orthorhombic magnesium iron oxide MgFe₂O₄ [Imma] / rVV10 / lattice parameter a 5.927 Å / b-axis lattice constant 6.017 Å / c lattice constant 8.340 Å
KAl3(SO4)2(OH)6 [R-3m] / vdW-DF3-opt2 / lattice parameter a 7.010 Å / c lattice constant 17.072 Å [measured: a = 6.982, c = 17.32 Å (alunite)]
sillenite-type Bi₁₂TiO₂₀ / hybrid DFT (HSE06) / lattice parameter a 10.240 Å [measured: a = 10.175 Å]
spinel ZnCr₂S₄ [Fd3̄m] / DFT (PBEsol) / bulk elastic modulus 97 GPa [measured: bulk modulus = 96 GPa (300 K, synchrotron powder XRD in a diamond anvil cell with helium)]
monoclinic potassium copper gallium selenide K₂CuGa₃Se₆ [C2/c] / hybrid DFT (HSE06) / lattice parameter a 11.102 Å / b-axis lattice constant 11.143 Å / c lattice constant 20.962 Å / lattice angle β 97.69 degrees
marcasite-type OsP₂ [Pnnm] / DFT (LDA) / formation energy per atom -0.62 eV/atom [measured: formation enthalpy = -31.5 kcal/mol (298 K)]
tetragonal CeC2 [I4/mmm] / HSEsol / formation energy per atom -0.23 eV/atom [measured: formation enthalpy = -97.1 kJ/mol (tetragonal, 298 K)]
tetragonal intermetallic PdPb₂ [I4/mcm] / B3LYP / average volume per atom 25.3 Å³/atom [measured: volume = 22.95 Å³/atom (diffraction)]